{"compound": "Ge3C", "space_group": "P3m1, No. 156", "system": "-1.2% biaxial strain in the (10-10) plane", "method": "PBEsol", "lattice constant c [Å]": 11.92, "density [g/cm³]": 5.716, "mean distance to the nearest neighbour [Å]": 2.124, "shortest distance from C to its first shell of neighbours [Å]": 1.969, "longest distance from C to its first shell of neighbours [Å]": 2.172, "strain normal to the (10-10) plane [%]": 0.803}
{"compound": "Ti2Mo2CN", "space_group": "I-4m2, No. 119", "system": "+1.2% biaxial strain in the (100) plane", "method": "PBE", "lattice constant c [Å]": 8.630, "density [g/cm³]": 6.688, "mean distance to the nearest neighbour [Å]": 2.035, "shortest distance from N to its first shell of neighbours [Å]": 2.055, "longest distance from N to its first shell of neighbours [Å]": 2.148, "strain normal to the (100) plane [%]": -0.675}
{"compound": "SnSi4C5", "space_group": "R3m", "system": "-0.8% uniaxial strain along [1-100]", "method": "PBEsol", "lattice constant c [Å]": 39.20, "density [g/cm³]": 4.263, "mean distance to the nearest neighbour [Å]": 1.899, "shortest distance from Sn to its first shell of neighbours [Å]": 2.049, "longest distance from Sn to its first shell of neighbours [Å]": 2.191, "mean transverse strain [%]": 0.135}
{"compound": "hafnium titanium vanadium nitride Hf2Ti2VN5", "space_group": "R-3m, No. 166", "system": "-1.5% uniaxial strain along [11-20]", "method": "PBE", "lattice constant c [Å]": 37.66, "density [g/cm³]": 9.337, "mean distance to the nearest neighbour [Å]": 2.153, "shortest distance from N to its first shell of neighbours [Å]": 2.108, "longest distance from N to its first shell of neighbours [Å]": 2.237, "mean transverse strain [%]": 0.383}
{"compound": "Cd3BN3", "space_group": "P4/mmm, No. 123", "system": "+2% uniaxial strain along [100]", "method": "PBEsol", "lattice constant c [Å]": 8.433, "density [g/cm³]": 6.974, "mean distance to the nearest neighbour [Å]": 1.889, "shortest distance from B to its first shell of neighbours [Å]": 1.357, "longest distance from B to its first shell of neighbours [Å]": 1.357, "mean transverse strain [%]": -0.630}
{"compound": "AlBAs2", "space_group": "P-6m2, No. 187", "method": "PBE+D3(BJ)", "remark": "doubtful", "lattice constant c [Å]": 6.699}
{"compound": "Ti-In compound TiIn", "space_group": "P4/mmm, No. 123", "system": "-0.75% uniaxial strain along [100]", "method": "PBEsol", "lattice constant c [Å]": 4.203, "density [g/cm³]": 7.401, "mean distance to the nearest neighbour [Å]": 2.935, "shortest distance from In to its first shell of neighbours [Å]": 2.935, "longest distance from In to its first shell of neighbours [Å]": 2.959, "mean transverse strain [%]": 0.206}
{"compound": "Na4Mn4PAs3", "space_group": "P4mm, No. 99", "system": "+1.6% biaxial strain in the (100) plane", "method": "PBEsol", "lattice constant c [Å]": 14.17, "density [g/cm³]": 4.129, "mean distance to the nearest neighbour [Å]": 2.638, "shortest distance from Na to its first shell of neighbours [Å]": 3.033, "longest distance from Na to its first shell of neighbours [Å]": 3.545, "strain normal to the (100) plane [%]": -0.608}
{"compound": "InAlAsSb", "space_group": "P3m1, No. 156", "system": "+0.75% biaxial strain in the (10-10) plane", "method": "PBEsol", "lattice constant c [Å]": 7.136, "density [g/cm³]": 4.869, "mean distance to the nearest neighbour [Å]": 2.565, "shortest distance from Sb to its first shell of neighbours [Å]": 2.658, "longest distance from Sb to its first shell of neighbours [Å]": 2.834, "strain normal to the (10-10) plane [%]": -0.557}
{"compound": "niobium vanadium nitride Nb4VN5", "space_group": "I4/mmm, No. 139", "system": "+3% biaxial strain in the (100) plane", "method": "PBEsol", "lattice constant c [Å]": 22.44, "density [g/cm³]": 7.780, "mean distance to the nearest neighbour [Å]": 2.148, "shortest distance from Nb to its first shell of neighbours [Å]": 2.173, "longest distance from Nb to its first shell of neighbours [Å]": 2.352, "strain normal to the (100) plane [%]": -2.572}
{"compound": "BaZnAsF", "space_group": "P4/nmm, No. 129", "system": "-0.8% uniaxial strain along [100]", "method": "r2SCAN", "lattice constant c [Å]": 9.594, "density [g/cm³]": 5.768, "mean distance to the nearest neighbour [Å]": 2.598, "shortest distance from F to its first shell of neighbours [Å]": 2.626, "longest distance from F to its first shell of neighbours [Å]": 2.633, "mean transverse strain [%]": 0.218, "measured": "unstrained BaZnAsF (P4/nmm): a = 4.235, c = 9.543 Å (powder XRD)"}
{"compound": "ε-ditungsten carbide", "system": "-1.2% biaxial strain in the (10-10) plane", "method": "r2SCAN", "lattice constant c [Å]": 4.692, "density [g/cm³]": 17.01, "mean distance to the nearest neighbour [Å]": 2.091, "shortest distance from C to its first shell of neighbours [Å]": 2.080, "longest distance from C to its first shell of neighbours [Å]": 2.118, "strain normal to the (10-10) plane [%]": 1.089, "measured": "unstrained W2C (close-packed hexagonal, P63/mmc): density = 17.2 g/cm³; unstrained W2C (ε-Fe2N type, P-31m): a = 5.19, c = 4.724 Å (powder, neutron diffraction)"}
{"compound": "Na3AsP2H18", "space_group": "P-3m1, No. 164", "system": "-0.75% biaxial strain in the (10-10) plane", "method": "PBE", "lattice constant c [Å]": 6.043, "density [g/cm³]": 1.684, "mean distance to the nearest neighbour [Å]": 1.657, "shortest distance from As to its first shell of neighbours [Å]": 1.634, "longest distance from As to its first shell of neighbours [Å]": 1.634}
{"compound": "t-selenium", "system": "-2.25% uniaxial strain along [11-20]", "method": "r2SCAN+D3(BJ)", "lattice constant c [Å]": 5.035, "density [g/cm³]": 4.903, "mean distance to the nearest neighbour [Å]": 2.385, "shortest distance from Se to its first shell of neighbours [Å]": 2.384, "longest distance from Se to its first shell of neighbours [Å]": 2.387, "mean transverse strain [%]": 0.644, "measured": "unstrained Se (hexagonal (metallic), P3121): density = 4.79 g/cm³; unstrained Se (γ, P3121): a = 4.36, c = 4.96 Å"}
{"compound": "HfZrGeSiO8", "space_group": "I-4, No. 82", "system": "+0.75% uniaxial strain along [100]", "method": "PBE", "lattice constant c [Å]": 10.59, "density [g/cm³]": 6.665, "mean distance to the nearest neighbour [Å]": 1.801, "shortest distance from Zr to its first shell of neighbours [Å]": 2.187, "longest distance from Zr to its first shell of neighbours [Å]": 2.255, "mean transverse strain [%]": -0.243}
{"compound": "ilmenite-type sodium niobate", "system": "-2% uniaxial strain along [11-20]", "method": "PBE", "lattice constant c [Å]": 15.93, "density [g/cm³]": 4.126, "mean distance to the nearest neighbour [Å]": 1.990, "shortest distance from O to its first shell of neighbours [Å]": 1.890, "longest distance from O to its first shell of neighbours [Å]": 1.902, "mean transverse strain [%]": 0.655, "measured": "unstrained NaNbO3 (R-3): a = 5.343, c = 15.649 Å (time-of-flight powder neutron diffraction); unstrained NaNbO3 (orthorhombic, Pbcm): density = 4.55 g/cm³"}
{"compound": "scandium gallium nitride Sc3Ga2N5", "space_group": "I4/mmm, No. 139", "system": "+1% biaxial strain in the (100) plane", "method": "PBEsol", "lattice constant c [Å]": 21.69, "density [g/cm³]": 5.332, "mean distance to the nearest neighbour [Å]": 2.106, "shortest distance from Ga to its first shell of neighbours [Å]": 2.005, "longest distance from Ga to its first shell of neighbours [Å]": 2.225, "strain normal to the (100) plane [%]": -0.510}
{"compound": "hafnium titanium nitride HfTiN2", "space_group": "P4/mmm, No. 123", "system": "-0.5% biaxial strain in the (100) plane", "method": "PBEsol", "lattice constant c [Å]": 4.346, "density [g/cm³]": 10.17, "mean distance to the nearest neighbour [Å]": 2.173, "shortest distance from Ti to its first shell of neighbours [Å]": 2.173, "longest distance from Ti to its first shell of neighbours [Å]": 2.187, "strain normal to the (100) plane [%]": 0.308}
{"compound": "hafnium titanium aluminum carbide Hf3TiAl2C2", "space_group": "P3m1, No. 156", "system": "+0.75% biaxial strain in the (10-10) plane", "method": "r2SCAN", "lattice constant c [Å]": 14.28, "density [g/cm³]": 8.550, "mean distance to the nearest neighbour [Å]": 2.401, "shortest distance from Hf to its first shell of neighbours [Å]": 2.239, "longest distance from Hf to its first shell of neighbours [Å]": 2.257, "strain normal to the (10-10) plane [%]": -0.314}
{"compound": "yttrium scandium indium nitride Y2Sc4InN7", "space_group": "R3m, No. 160", "system": "+1% biaxial strain in the (11-20) plane", "method": "PBE", "lattice constant c [Å]": 56.73, "density [g/cm³]": 5.271, "mean distance to the nearest neighbour [Å]": 2.322, "shortest distance from N to its first shell of neighbours [Å]": 2.273, "longest distance from N to its first shell of neighbours [Å]": 2.423, "strain normal to the (11-20) plane [%]": -0.509}
{"compound": "EuSnN2", "space_group": "P3m1", "system": "-3% biaxial strain in the (10-10) plane", "method": "PBE", "lattice constant c [Å]": 5.849, "density [g/cm³]": 6.915, "mean distance to the nearest neighbour [Å]": 2.156, "shortest distance from Eu to its first shell of neighbours [Å]": 2.307, "longest distance from Eu to its first shell of neighbours [Å]": 2.475, "strain normal to the (10-10) plane [%]": 3.711}
{"compound": "NiAs-type molybdenum mononitride", "space_group": "P63/mmc, No. 194", "system": "-0.8% biaxial strain in the (10-10) plane", "method": "PBEsol", "lattice constant c [Å]": 5.606, "density [g/cm³]": 9.416, "mean distance to the nearest neighbour [Å]": 2.150, "shortest distance from Mo to its first shell of neighbours [Å]": 2.150, "longest distance from Mo to its first shell of neighbours [Å]": 2.153, "strain normal to the (10-10) plane [%]": 0.594, "measured": "unstrained MoN (phase not stated): density = 9180 kg/m³"}
{"compound": "PZT 50/50", "space_group": "I4mm, No. 107", "method": "PBE", "remark": "doubtful", "lattice constant c [Å]": 8.661}
{"compound": "hcp lithium", "system": "-1% uniaxial strain along [11-20]", "method": "PBE", "lattice constant c [Å]": 5.070, "density [g/cm³]": 0.573, "mean distance to the nearest neighbour [Å]": 2.999, "shortest distance from Li to its first shell of neighbours [Å]": 2.999, "longest distance from Li to its first shell of neighbours [Å]": 3.086, "mean transverse strain [%]": 0.416, "measured": "unstrained Li (P63/mmc): a = 3.111, c = 5.093 Å (78 K, diffraction); unstrained Li (hcp, P63/mmc): density = 0.544 g/cm³ (78 K, X-ray diffraction)"}
{"compound": "tantalum niobium molybdenum phosphide TaNbMoP3", "space_group": "R3, No. 146", "system": "+0.8% biaxial strain in the (10-10) plane", "method": "PBEsol", "lattice constant c [Å]": 9.874, "density [g/cm³]": 8.434, "mean distance to the nearest neighbour [Å]": 2.494, "shortest distance from Ta to its first shell of neighbours [Å]": 2.499, "longest distance from Ta to its first shell of neighbours [Å]": 2.513, "strain normal to the (10-10) plane [%]": -0.692}
{"compound": "Li2TaNbO6", "space_group": "R-3", "system": "-4.5% biaxial strain in the (11-20) plane", "method": "PBE", "lattice constant c [Å]": 13.23, "density [g/cm³]": 6.268, "mean distance to the nearest neighbour [Å]": 1.927, "shortest distance from Ta to its first shell of neighbours [Å]": 1.954, "longest distance from Ta to its first shell of neighbours [Å]": 1.994, "strain normal to the (11-20) plane [%]": 2.674}
{"compound": "hexagonal lithium peroxide", "space_group": "P63/mmc, No. 194", "system": "-0.8% uniaxial strain along [11-20]", "method": "PBE", "lattice constant c [Å]": 7.682, "density [g/cm³]": 2.307, "mean distance to the nearest neighbour [Å]": 1.804, "shortest distance from O to its first shell of neighbours [Å]": 1.549, "longest distance from O to its first shell of neighbours [Å]": 1.549, "mean transverse strain [%]": 0.164, "measured": "unstrained LiO (P63/mmc): a = 3.142, c = 7.65 Å (experimental geometry quoted from Föppl), density = 2.31 g/cm³"}
{"compound": "ZrMoN2", "space_group": "P-6m2", "system": "-1% biaxial strain in the (10-10) plane", "method": "r2SCAN", "lattice constant c [Å]": 5.642, "density [g/cm³]": 8.231, "mean distance to the nearest neighbour [Å]": 2.180, "shortest distance from Mo to its first shell of neighbours [Å]": 2.137, "longest distance from Mo to its first shell of neighbours [Å]": 2.153, "strain normal to the (10-10) plane [%]": 0.859}
{"compound": "Hf3Zr2CN4", "space_group": "R3m", "system": "+2% biaxial strain in the (10-10) plane", "method": "PBEsol", "lattice constant c [Å]": 40.08, "density [g/cm³]": 10.87, "mean distance to the nearest neighbour [Å]": 2.258, "shortest distance from Hf to its first shell of neighbours [Å]": 2.229, "longest distance from Hf to its first shell of neighbours [Å]": 2.336, "strain normal to the (10-10) plane [%]": -1.392}
{"compound": "hexagonal tungsten trioxide", "space_group": "P6/mmm, No. 191", "system": "-1% uniaxial strain along [11-20]", "method": "PBE", "lattice constant c [Å]": 3.836, "density [g/cm³]": 6.297, "mean distance to the nearest neighbour [Å]": 1.914, "shortest distance from W to its first shell of neighbours [Å]": 1.906, "longest distance from W to its first shell of neighbours [Å]": 1.920, "mean transverse strain [%]": 0.137, "measured": "unstrained WO3 (P21/c): density = 7.16 g/cm³ (crystalline, approximate); unstrained WO3 (P6/mmm): a = 7.298, c = 3.899 Å (diffraction)"}
{"compound": "chromium nitride", "space_group": "I4/mmm, No. 139", "system": "-2.4% biaxial strain in the (100) plane", "method": "PBEsol", "lattice constant c [Å]": 3.962, "density [g/cm³]": 6.697, "mean distance to the nearest neighbour [Å]": 1.981, "shortest distance from N to its first shell of neighbours [Å]": 1.981, "longest distance from N to its first shell of neighbours [Å]": 2.033, "strain normal to the (100) plane [%]": 1.769, "measured": "unstrained CrN (cubic, Fm-3m): density = 6.14 g/cm³ (theoretical density)"}
{"compound": "Fe-Pt-Pd compound Fe9Pt2Pd", "space_group": "P4/mmm, No. 123", "system": "+1.5% biaxial strain in the (100) plane", "method": "PBE", "lattice constant c [Å]": 11.53, "density [g/cm³]": 10.62, "mean distance to the nearest neighbour [Å]": 2.605, "shortest distance from Fe to its first shell of neighbours [Å]": 2.605, "longest distance from Fe to its first shell of neighbours [Å]": 2.692, "strain normal to the (100) plane [%]": -2.844}